First-principles data

## CuI6Sr2 [C2/m, No. 12]
DFT-HSE06 results
net moment: 0.11 μB/atom

## Ge2Si2TaTi [Amm2, No. 38]
r²SCAN+SOC results
volume: 15.2 Å³/atom

## YHfB4 [P6/mmm]
PET-OMat-S (machine-learned potential) results
lowest optical phonon at the zone centre (negative if imaginary): 166.1 cm⁻¹

## PSSe2Zn [P-1, No. 2]
r²SCAN+D4 results
energy of formation: -0.45 eV/atom

## Al2S3 [Cc]
HSE12s results
calculated band gap: 4.01 eV
lab value: Al2S3 (P61): band gap = 4.1 eV

## CaCu2S4Si [I-42m, No. 121]
AK13 results
hole mass (harmonic mean over directions): 1.157 m_e

## AlCsSSe [Ama2, No. 40]
PET-OMAD-S (machine-learned potential) results
bulk modulus: 14 GPa

## rubidium azide [R-3m, No. 166], lattice parameters set to KN3 values
evGW0@r²SCAN results
calculated smallest direct gap: 7.556 eV

## Sr3La4O9 [R3]
DFT-PBEsol results
mean electronic relative permittivity: 4.141
long-wavelength refractive index (mean over directions): 2.035
birefringence (extraordinary less ordinary index): -0.012

## B4V3 [Immm, No. 71], -2% uniaxial deformation along [100]
PET-OMat-S (machine-learned potential) results
volume: 8.5 Å³/atom
lab value: unstrained B4V3 (Immm): volume = 8.52 Å³/atom (diffraction)

## BiLu2O6Sb [R3, No. 146], -1% (0001) biaxial strain
DFT-r2SCAN results
volume: 16.3 Å³/atom

## HfZrMn4 [F-43m]
SevenNet-l3i5 (machine-learned potential) results
volume: 14.4 Å³/atom

## AlCuTi [Imma, No. 74]
optB88-vdW results
density of states within about 0.2 eV of the Fermi level: 0.819 states/eV per atom
spin polarisation near the Fermi level: -16.90 %
largest spin moment on one atom: 0.810 μB

## CMg2Rh6 [Fm-3m, No. 225]
PET-MAD-S 1.6 (machine-learned potential) results
remark: without LO-TO splitting
top optical phonon: 601 cm-1

## GaN5Sc3Y [R3m, No. 160]
PET-OMat-S (machine-learned potential) results
remark: without LO-TO splitting
top optical phonon: 632 cm-1

## AlZn4 [Cmmm, No. 65], lattice parameters set to Au4Al values
DFT-PBEsol results
calculated band gap: 0.00 eV

## AgCdLa4Mg6 [Fmm2, No. 42]
r²SCAN+SOC results
density of states within about 0.4 eV of the Fermi level: 0.782 states/eV per atom

## Ni2PbTi [Fm-3m, No. 225]
optB88-vdW results
density of states within about 0.2 eV of the Fermi level: 0.675 states/eV per atom
mean Fermi velocity: 3.221 10⁵ m/s

## RbLiSnCl6 [P312], -0.8% biaxial strain in the (0001) plane
DFT-r2SCAN results
remark: without LO-TO splitting
top optical phonon: 324 cm-1

## LiTaF6 [Fm-3m]
LDA (VWN) results
calculated band gap: 6.31 eV

## CuTe2Tl [I-42d, No. 122]
DFT (LDA) results
energy of formation: -0.09 eV/atom
lab value: CuTe2Tl (phase not stated): formation enthalpy = -72.6 kJ/mol (298 K, EMF)

## SiPtO4 [P2/m]
DFT-PBEsol results
remark: without LO-TO splitting
top optical phonon: 847 cm-1

## BaGeO6Te [P-6c2, No. 188]
DFT-PBEsol results
bulk modulus: 101 GPa

## Na2SrSiO4 [I-42m]
GW (G₀W₀@r²SCAN) results
calculated smallest direct gap: 7.074 eV